Computed values

r2SCAN gives RbKTe2 in P-6m2 a volume of 45.8 Å³/atom.
r2SCAN gives orthorhombic Li$_2$Si$_2$O$_5$ in Aem2, no. 39 a volume of 11.5 Å³/atom. Experiment gives Li2Si2O5 (Ccc2) a volume of 11.23 Å³/atom (293 K, diffraction).
rev-vdW-DF2 gives monoclinic SiF$_3$ in C2/m, no. 12 a density of 2.12 g/cm³ and an energy above competing phases of 66 meV/atom.
r²SCAN+rVV10 predicts that orthorhombic HgBrCl in Pnma, no. 62 has a calculated band gap of 2.81 eV.
r²SCAN+U gives monoclinic NaMgFeF$_6$ in Pm, no. 6 a volume of 12.3 Å³/atom.
HSE06 predicts that monoclinic Na$_2$Li$_3$B$_5$O$_{10}$ in P2$_1$/c, no. 14 has a formation energy of -2.40 eV/atom.
r²SCAN+rVV10 predicts that tetragonal HfWTe in P4/nmm, no. 129 has a volume of 21.6 Å³/atom.
r²SCAN+rVV10 gives triclinic CsMn$_2$Cl$_6$ in P$\bar{1}$, no. 2 a volume of 26.4 Å³/atom.
r2SCAN predicts that rhombohedral Sr$_3$Sc$_3$(BO$_3$)$_5$ in R3, no. 146 has a density of 3.84 g/cm³, an energy above competing phases of 30 meV/atom and a cohesive energy of 6.69 eV/atom.
r2SCAN predicts that Fe2VSi in Fm-3m has a largest atomic moment of 1.45 μB, a magnetisation of 0.00 T and a size of the spin polarisation at Fermi level of 0.0 %.
PBE0 predicts that tetragonal SrSnN$_2$ in I$\bar{4}$2d, no. 122 has a calculated least direct gap of 2.92 eV and a density of 5.74 g/cm³.
HSE06 gives trigonal KLiBe$_2$As$_2$ in P$\bar{3}$m1, no. 164 a calculated band gap of 1.96 eV.
r2SCAN predicts that cubic ReBe$_{22}$ in Fd$\bar{3}$m, no. 227 has a bulk modulus of 140 GPa. Experiment gives it a bulk modulus of 155 GPa (cubic ZrZn22 type, powder, 300 K, high-pressure synchrotron x-ray diffraction).
r²SCAN+U predicts that monoclinic Mg$_4$Mn$_5$(AsO$_4$)$_6$ in C2, no. 5 (element: Mg) has an energy above rivals once emptied of Mg of 109 meV per atom.
HSE06 predicts that trigonal SrInAlAs$_2$ in P$\bar{3}$m1, no. 164 has a calculated least direct gap of 0.75 eV.
r²SCAN+rVV10 predicts that F1 I3 Th1 in C2/m has a volume of 35.6 Å³/atom.
r²SCAN+U gives Pb3W2Tc2O13 in Cm a volume of 14.3 Å³/atom.
r2SCAN predicts that cubic NaScSe$_2$ in Fd$\bar{3}$m, no. 227 has a magnetic moment of 0.00 μB/atom.
PBE predicts that cubic CoB in Pm$\bar{3}$m, no. 221 has a density of 7.59 g/cm³, an energy above competing phases of 278 meV/atom, a cohesive energy of 5.76 eV/atom and a states at Fermi level of 0.40 per eV per atom. In experiments on CoB (Pnma), the density is 7.25 g/cm³ (single crystal, 291 K, specific gravity).
r²SCAN+rVV10 predicts that orthorhombic Cs$_2$Se$_2$ in Immm, no. 71 has a magnetic moment of 0.00 μB/atom.
GW (G0W0 from r²SCAN) gives tetragonal ordered Ba$_{0.5}$Sr$_{0.5}$O in P4/mmm, no. 123 (start: r²SCAN) a calculated band gap of 3.75 eV.
DD-r²SCANH with spin-orbit coupling predicts that cubic CaLu$_2$O$_4$ in Fd$\bar{3}$m, no. 227 has an excess of the least direct gap over the band gap by DD-r2SCANH of 0.07 eV.
r2SCAN gives tetragonal Cs$_2$CaBr$_4$ in I4/mmm, no. 139 an electronic permittivity by r2SCAN of 2.71.
r²SCAN+rVV10 predicts that monoclinic Pb$_2$ZnMoO$_6$ in Cm, no. 8 has a calculated band gap of 1.91 eV.